Computed values

Compound & Symmetry & System & Functional & Result & experiment \\
\hline
SiO2 & Ima2 & at 8 GPa & Vashishta (force field) & volume per atom 11.5 Å^3/atom & SiO2 (P3221) at ambient pressure: volume 12.55 Å³/atom (diffraction) \\
Y3CuAg2Mg3 & Amm2 & - & PET-OMAD-S (machine-learned potential) & isotropic shear modulus μ (Hill approximation) 20.37 GPa; E_VRH 54.29 GPa; Poisson's ratio (Voigt–Reuss–Hill average) 0.333; longitudinal sound velocity v_l (polycrystalline) 3.950 km s⁻¹; shear sound speed (polycrystalline) 1.979 km s⁻¹; θ_D from elastic constants 236.0 K & - \\
CSi2 & C2/m, no. 12 & - & MACE-MPA-0 (machine-learned potential) & volume per atom 13.4 Å^3/atom & - \\
TiGeO4 & P63mc, no. 186 & - & MACE-MPA-0+D3(BJ) (machine-learned potential) & formation energy -2.40 eV/atom & - \\